Crystal	Space group	Case	Theory	Remark	Result	observed
(001)-oriented HfZr$_{3}$O$_{8}$ surface	Immm	thickness t = 6.9 Å	DFT-HSE06	-	electron affinity 3.17 eV	-
titanium monosilicide (TiSi)	-	(100) film, roughly 10 Å in thickness, outermost Si sites occupied by V	DFT-PBEsol	-	calculated band gap 0.00 eV	-
NdRh₂Si₂	I4/mmm	neutral rhodium monovacancy (VRh), 25-atom supercell, referenced to the pure elements	SevenNet-l3i5 (machine-learned potential)	-	formation energy 2.35 eV	-
Lu$_{2}$CaS$_{4}$	I4$_{1}$/amd	calcium-site zinc (Zn$_\text{Ca}$), 1 in every 4 substituted	DFT-PBE	-	substitution energy 2.79 eV	-
(100)-oriented WGeSi surface	P4/nmm	thickness t = 9.8 Å	DFT-PBEsol	-	work function 4.84 eV	-
(11$\bar{2}$0)-oriented In$_{2}$AlP$_{2}$As surface	P3m1	thickness t = 8.3 Å	PW91	doubtful: it includes the strain energy of another functional's geometry	surface energy 0.65 J/m2	-
AlIn$_{3}$P$_{4}$	P$\bar{4}$3m	-	r²SCAN+rVV10	-	calculated band gap 1.54 eV	AlIn3P4 (alloy, P63mc): band gap = 2.05 eV (nanostructure, 300 K, cathodoluminescence)
hexagonal lanthanum(III) chloride	-	-	vdW-DF-cx	-	formation energy -2.67 eV/atom	formation enthalpy = -1071.1 kJ/mol (298.15 K)
HfWTe8	P422	-	PET-OMat-S (machine-learned potential)	-	bulk modulus 27 GPa	-
PdPtNi$_{2}$Ge$_{2}$Si$_{2}$	Pm	-	revTPSS	doubtful: it includes the strain energy of another functional's geometry	formation energy -0.50 eV/atom	-
(010)-oriented TiNbB$_{2}$ surface	Amm2	thickness t = 9.9 Å	DFT-PBE	-	surface energy 3.49 J/m2	-
In$_{4}$P$_{3}$As	I2$_{1}$2$_{1}$2$_{1}$	-	GFN1-xTB (tight binding)	-	volume 26.9 Å³/atom	-
MoSeTe	P3m1	sheet, 1 layer	DFT (LDA)	doubtful: it includes the strain energy of another functional's geometry	formation energy -0.43 eV/atom	-
(110)-oriented B2 iron monoaluminide surface	-	thickness t = 6.1 Å	DFT-r2SCAN	doubtful: it includes the strain energy of another functional's geometry	surface energy 1.57 J/m2	-
(111)-oriented antifluorite potassium telluride surface	-	thickness t = 4.8 Å	DFT-PBEsol	-	calculated smallest direct gap 2.149 eV	-
Mg$_{2}$CaCl$_{6}$	-	sheet	DFT-r2SCAN	-	electron affinity 2.40 eV	-
Mg6SeTe5	P3m1	Bi substituting for Te (site 2 of 5), 5% Bi	DFT-HSE06	-	calculated widest gap near the Fermi level 1.408 eV; calculated gap between filled and empty levels 0.000 eV; net spin moment of the cell 1 μB; largest spin moment on one atom 0.354 μB	-
gallium(II) sulfide (GaS)	P6$_{3}$mc	sheet, 2 layers thick	r²SCAN+D3(BJ)	-	cleavage energy 0.27 J/m2	-
RuIr	R-3m	(11-20) surface, 6.8 Å film	revPBE	-	density of states within about 0.2 eV of the Fermi level 1.408 states/eV per atom	-
(110)-oriented chalcopyrite copper gallium disulfide surface	I$\bar{4}$2d	thickness t = 11.3 Å	DFT-r2SCAN	-	surface energy 0.54 J/m2	-
GaAl$_{3}$N$_{4}$	Pm	-	HSEsol	-	calculated widest gap near the Fermi level 4.907 eV; calculated gap between filled and empty levels 4.907 eV	Al0.75Ga0.25N (alloy, wurtzite, P63mc): band gap = 5.25 eV (film, 300 K, deep-UV photoluminescence)
Zr3CN2	P-3m1	(10-10) surface, 5.6 Å film	DFT-PBEsol	-	surface energy 2.98 J/m2	-
rubidium hexafluoronickelate(IV) (Rb$_{2}$NiF$_{6}$)	Fm$\bar{3}$m	-	DFT-PBEsol	-	volume 16.4 Å³/atom	volume = 16.83 Å³/atom (diffraction)
Hf$_{3}$ZrTi$_{2}$N$_{6}$	P$\bar{1}$	titanium-site vanadium, 1 in every 4 substituted	DFT-r2SCAN	-	substitution energy 1.17 eV	-
GaBNSb	R3m	neutral antimony antisite on the boron site (Sb$_\text{B}$), 28-atom supercell	DFT (LDA)	-	density of states within about 0.4 eV of the Fermi level 0.198 states/eV per atom	-
Al2GaBNP3	Amm2	neutral B interstitial, 32-atom cell, from the pure elements	DFT-PBE	doubtful: it includes the strain energy of another functional's geometry	formation energy 2.57 eV	-
W$_{2}$Mo$_{2}$GeSi$_{7}$	Pm	neutral vacant silicon site (Va$_\text{Si}$) (site 1 of 7), 24-atom supercell	DFT-PBEsol	-	mean outward shift of the defect site's first shell of neighbours -0.026 Å; largest shift of a host atom 0.145 Å	-
titania(B)	C2/m	-	DFT-r2SCAN	-	volume 11.9 Å³/atom	TiO2 (P42/mnm): volume = 10.39 Å³/atom (diffraction)
In4GaAs2Sb3	Cm	neutral In vacancy (site 4 of 4), 30-atom cell, from the pure elements	optB88-vdW	doubtful: it includes the strain energy of another functional's geometry	formation energy 1.18 eV	-
GaGeTe	R-3m	sheet, 1 layer	PBE+D3(BJ)	-	electron affinity 4.07 eV	-
SrHfCO	R3m	N substituting for O, 1 in 7	DFT-PBE	doubtful: the moment doesn't fit the electron count, so bands are partly filled on this k-mesh	net spin moment of the cell 0.711 μB; largest spin moment on one atom 0.056 μB	-
HfZrS2Te2	P3m1	I substituting for Te (next to 3 Hf), 25% I	DFT (LDA)	-	density of states within about 0.4 eV of the Fermi level 0.384 states/eV per atom	-